Computed values

rVV10 predicts that delafossite CrCuO2 has a m_spin(Cr) of 2.32 Bohr magnetons. When it is measured, the ordered moment is 2.8 μB (single crystal, for Cr, 5 K, neutron diffraction). rVV10 gives α-Cr2Zr a m_spin(Cr) of 0.00 Bohr magnetons. revTPSS gives AlCCr2 MAX phase (P63/mmc) a m_spin(Cr) of 0.68 Bohr magnetons and a m_spin(C) of 0.03 Bohr magnetons. r2SCAN+D4 predicts that spinel Cr2Se4Zn has a m_spin(Cr) of 2.90 Bohr magnetons. In the lab, it shows an ordered moment of 3.04 μB (for Cr, 1.5 K, powder neutron diffraction). LDA gives Cr2K3P3S12 (P21/c) (remark: it relaxed far from the starting structure) a m_spin(Cr) of 2.40 Bohr magnetons. PBE+U predicts that 1T-CrTe2 has a m_spin(Cr) of 3.52 Bohr magnetons. optB88-vdW predicts that orthorhombic BCr has a m_spin(Cr) of 0.00 Bohr magnetons. AM05 gives TlCr5Se8 (C2/m) a m_spin(Cr) of 2.58 Bohr magnetons. HSE06 gives FeSi-type CrSi a m_spin(Cr) of 2.98 Bohr magnetons. optB88-vdW gives CrP4 (C2/c) a m_spin(Cr) of 0.00 Bohr magnetons. r2SCAN with its own U and V predicts that spinel CdCr2S4 (structure relaxed at the r²SCAN level) has a m_spin(Cr) of 3.08 Bohr magnetons. Experiment gives it an ordered moment of 3 μB (normal cubic spinel, single crystal, for Cr, 2 K, SQUID magnetometry). r2SCAN+rVV10 predicts that Cr2SiO4 (Fddd) has a m_spin(Cr) of 2.87 Bohr magnetons. HSEsol gives CrF3 (R-3c) a m_spin(Cr) of 2.39 Bohr magnetons. As measured, it has an ordered moment of 3 μB (for Cr, 4.2 K). HSEsol predicts that marcasite CrSb2 has a m_spin(Cr) of 3.33 Bohr magnetons. When it is measured, the ordered moment is 1.94 μB (marcasite, for Cr, neutron diffraction). r2SCAN+rVV10 gives zincochromite (Cr2O4Zn) a m_spin(Cr) of 2.39 Bohr magnetons. PBEsol gives A15 Cr3Ir a m_spin(Cr) of 0.00 Bohr magnetons. PBE0 gives Ba3Cr2O8 (R-3m) a m_spin(Cr) of 0.75 Bohr magnetons. B3LYP predicts that W5Si3-type Cr5Si3 has a m_spin(Cr) of 3.19 Bohr magnetons and a m_spin(Si) of 0.03 Bohr magnetons. PBE+D3 gives orthorhombic C3Cr7 a m_spin(Cr) of 0.00 Bohr magnetons. AM05 gives Cr2N (P-31m) a m_spin(Cr) of 0.00 Bohr magnetons. PBEsol predicts that perovskite CrO3Sm (remark: 4f moments left out) has a m_spin(Cr) of 2.17 Bohr magnetons. revPBE predicts that LiCrGe2O6 (P21/c) has a m_spin(Cr) of 2.36 Bohr magnetons. In experiments on LiCrGe2O6 (P21/c), the ordered moment is 2.33 μB (monoclinic pyroxene, low-temperature, powder, for Cr, neutron diffraction). HSE06 gives NaCrSi2O6 (C2/c) a m_spin(Cr) of 2.43 Bohr magnetons. As measured, it has an ordered moment of 2.3 μB (for Cr). r2SCAN+U predicts that Cr2O3 (R-3c) has a m_spin(Cr) of 2.40 Bohr magnetons. When it is measured, the ordered moment is 2.8 μB (corundum, for Cr, neutron diffraction).